[HSE06+D3] β-GaS, +1% uniaxial strain along [11-20]: computed direct gap Eg,dir = 2.708 eV, total energy per atom referenced to zero strain = 0.722 meV/atom, stress along the uniaxial loading direction (positive for tension) = 1.077 GPa; vs measured: unstrained GaS (P63/mmc): smallest direct gap 2.92 eV (modulated reflectance at room temperature)
[HLE16] BaSnF6 (R-3m, #166): computed direct gap Eg,dir = 6.289 eV
[DFT-HSE06] tetragonal YNbO4, -0.75% uniaxial strain along [001]: computed direct gap Eg,dir = 5.622 eV; vs measured: unstrained YNbO4 (C2/c): optical gap 4.4 eV (luminescence excitation spectrum)
[optB88-vdW] Li2HgGeS2Se2 (C2, #5): computed direct gap Eg,dir = 1.141 eV
[DFT (LDA)] Ca2AsPS6 (R3, #146): computed direct gap Eg,dir = 2.238 eV
[DFT-HSE06] Sr2AuSb (Fm-3m, #225): computed direct gap Eg,dir = 0.969 eV
[v2-sregTM] Sc2InGaO6 (P-3m1), at 6 GPa: computed direct gap Eg,dir = 2.590 eV
[r2SCAN+D4] K3Ag3P2 (R-3m, #166): computed direct gap Eg,dir = 1.400 eV
[SCAN0] B7NAs6 (R3, #146): computed direct gap Eg,dir = 4.131 eV
[CAM-B3LYP] InGa2AlSb4 (P-42m), -1% biaxial strain in the (001) plane: computed direct gap Eg,dir = 2.945 eV, total energy per atom referenced to zero strain = 1.994 meV/atom, avg. in-plane stress (+ = tension) = -0.968 GPa
[DFT-HSE06] BaSrSn (F-43m, #216): computed direct gap Eg,dir = 0.726 eV
[DFT-HSE06] AgAlSiS4 (I-4, #82), +1% biaxial strain in the (001) plane, other dimensions held: computed direct gap Eg,dir = 4.299 eV
[B1WC] Li3PSe4 (P-43m, #215), on the lattice of Li3PS4: computed direct gap Eg,dir = 3.087 eV
[rVV10] AtCl3 (Cmc2_1, #36), +5.4% shear strain between [100] and [001] (remark: doubtful: it relaxed to a cell whose proportions differ from the given one's by over 8%): computed direct gap Eg,dir = 1.103 eV
[DFT (LDA)] Sr4Au4As3P (Imm2, #44), -1.5% biaxial strain in the (001) plane, other dimensions held (remark: doubtful: the gap is so narrow that the bands may be crossed or inverted): computed direct gap Eg,dir = 0.193 eV
[DFT-HSE06] LaCuOTe (P4/nmm, #129): computed direct gap Eg,dir = 2.310 eV; vs measured: band gap 2.4 eV (powder, optical measurement)
[DD-RSH-CAM] Zn4S3Se (P-4m2, #115): computed direct gap Eg,dir = 3.685 eV
[DFT-r2SCAN] In3Ga5P2As6 (R3m), +0.8% biaxial strain in the (0001) plane: computed direct gap Eg,dir = 0.273 eV
[PBEsol+D3(BJ)] Li2CdSnS4 (I-42m, #121), -1.5% biaxial strain in the (001) plane: computed direct gap Eg,dir = 1.936 eV; vs measured: unstrained Li2CdSnS4 (Pmn21): band gap 3.26 eV (powder, diffuse reflectance)
[DFT-r2SCAN] Na3TeF (Pm-3m, #221), +3.6% uniaxial strain along [111], other dimensions held: computed direct gap Eg,dir = 3.086 eV
[DFT-HSE06] InAlP2 (P-4m2), +3% biaxial strain in the (001) plane, other dimensions held: computed direct gap Eg,dir = 2.201 eV; vs measured: Al0.5In0.5P (alloy, F-43m): smallest direct gap 2.61 eV (film, 6e+17 carriers per cm³, p-type cladding layer in laser structure, photoreflectance)
[DFT-HSE06] Sc2BiSbO8 (Cmmm): computed direct gap Eg,dir = 2.067 eV
[MS2] Cs3SO4H (P-43m, #215), on the lattice of Cs3SO4F: computed direct gap Eg,dir = 3.593 eV
[DFT-HSE06] Cd2Hg2SeTe3 (P3m1, #156): computed direct gap Eg,dir = 0.247 eV
[DFT-HSE06] Rb2GaAlO4 (I-4, #82): computed direct gap Eg,dir = 5.339 eV
[DFT-HSE06] Mg2Si (Fm-3m, #225), at 1.5 GPa: computed direct gap Eg,dir = 2.761 eV; vs measured: Mg2Si (Fm-3m) at ambient pressure: smallest direct gap 2.17 eV
[mBEEF] HfSn2SSe5 (P3m1): computed direct gap Eg,dir = 1.356 eV
[DFT-PBEsol] KMgCuS2 (P2/c, #13), +1.5% shear strain between [001] and [010]: computed direct gap Eg,dir = 2.421 eV
[r2SCAN0] InGaPSb (R3m, #160): computed direct gap Eg,dir = 0.523 eV
[DFT-r2SCAN] BSi2As (I-42d, #122): computed direct gap Eg,dir = 0.269 eV
[BEEF-vdW] Na2Ge2O5 (C2/m, #12), on the lattice of Na2Ti2O5: computed direct gap Eg,dir = 0.974 eV
[PBE0] Ga5P2As3 (I-4m2): computed direct gap Eg,dir = 2.400 eV; vs measured: GaAs0.6P0.4 (alloy, F-43m): band gap 1.91 eV (300 K)